Simulation summary

TPSS gives Li3SbO4 (#31) (at the lattice parameters of Li3AsO4) a calculated band gap of 3.00 eV.
HSE06@PBE predicts that spinel Zr3N4 has a calculated band gap of 1.77 eV. Experiment gives Zr3N4 (phase not stated) a band gap of 2.2 eV (approximate value).
HSE gives BaYAs (I4/mmm) a calculated band gap of 0.00 eV.
GGA-PBEsol predicts that MnSiN2 (#33) has a calculated band gap of 1.32 eV. In experiments on it, the band gap is 3.5 eV (powder, diffuse reflectance).
HSE06@PBE gives BiBr (#12) (at the lattice parameters of BiI) a calculated band gap of 1.02 eV.
SCAN predicts that SnHfSr2O6 (#123) has a calculated band gap of 2.94 eV.
LDA gives ordered HfSe0.5Te1.5 (#156) (at the lattice parameters of Mo2SeTe3) a calculated band gap of 0.00 eV.
LDA+U gives PbHgF6 (#123) a calculated band gap of 0.00 eV.
LDA predicts that ordered Ga1.5Al0.5O3 (#8) ([010] axis strained uniaxially by +1%) has a calculated band gap of 2.60 eV. As measured, Ga1.5Al0.5O3 (alloy, monoclinic beta, C2/m) has a band gap of 5.15 eV (film, XPS energy loss onset).
r2SCAN+D3(BJ)-ATM predicts that ordered Ge1.5Si1.5N4 (#9) (biaxially strained by +2% in the (010) plane) has a calculated band gap of 3.41 eV.
HSE gives TiSiO4 (#186) (biaxially strained by +1% in the (0001) plane) a calculated band gap of 5.72 eV.
HSE predicts that ordered In0.75Ga0.25N (#156) has a calculated band gap of 0.87 eV.
PBE+D3(BJ) gives Mo2TiWTe8 (#6) (ε_biax = +4.5% in the (010) plane, all other strains zero) a calculated band gap of 0.00 eV.
HSE06@PBE predicts that SnSiO4 (Pc) (+2% biaxial strain in the (001) plane) has a calculated band gap of 4.25 eV.
GGA-PBE gives Nb2TaCO2 (#8) ([010] axis strained uniaxially by +1%) a calculated band gap of 0.00 eV.
r²SCAN gives ordered Ga0.75Al0.25Sb0.25As0.75 (#8) a calculated band gap of 0.55 eV.
GW (G0W0@PBE) predicts that ordered Sn0.25Ge0.25Si0.5O2 (#6) (at 7.5 GPa) has a calculated band gap of 4.53 eV.
GGA-PBEsol gives Zr2PbCaO6 (#25) a calculated band gap of 3.28 eV.
PBE+D4 predicts that ZnSe (#160) (ε_biax = +1.5% in the (0001) plane, all other strains zero) has a calculated band gap of 1.19 eV. As measured, unstrained ZnSe (phase not stated) has a band gap of 2.81 eV (single crystal, 80 K, direct, optical absorption).
r²SCAN gives In4Ga2AsSb5 (P3m1) a calculated band gap of 0.00 eV.
HSE06@PBE predicts that 2H-SnS2 (#164) ([11-20] axis strained uniaxially by -3%) has a calculated band gap of 1.97 eV. Experimentally, unstrained SnS2 (CdI2 type, P-3m1) has a band gap of 2.21 eV (single crystal, 300 K, indirect, allowed transitions, optical absorption).
HSE predicts that Al2InGaO6 (P-3m1) has a calculated band gap of 4.41 eV.
GGA-PBEsol predicts that HfGeSi2O8 (#6) (biaxially strained by +1.5% in the (010) plane) has a calculated band gap of 1.88 eV.
TPSS gives orthorhombic GeS (#62) a calculated band gap of 1.16 eV. When it is measured, the band gap is 1.6 eV.
HSE gives Pb2TiSnO6 (P4/mmm) (on the lattice of Ca2TiSnO6) a calculated band gap of 3.05 eV.
GGA-PBE predicts that ordered In0.25Al0.75P0.5As0.5 (#6) has a calculated band gap of 1.09 eV.
GGA-PBEsol gives In2AlAs2Sb (Imm2) (+2.4% biaxial strain in the (010) plane) a calculated band gap of 0.00 eV.
HSE06@PBE gives ordered Sn0.5Ge0.5O2 (#88) a calculated band gap of 2.55 eV.
revTPSS predicts that LuAgS2 (#166) (at the lattice parameters of KLuS2) has a calculated band gap of 1.46 eV.
GGA-PBE gives RuPdSi (#189) (ε_biax = +2% in the (0001) plane, all other strains zero) a calculated band gap of 0.00 eV.
HSE06@PBE predicts that SiO2 (#182) (biaxially strained by +0.75% in the (11-20) plane) has a calculated band gap of 7.22 eV. Experimentally, unstrained SiO2 (phase not stated) has a band gap of 9.0 eV (indirect).
HSE06@PBE gives Ge7Si5 (#8) a calculated band gap of 0.70 eV.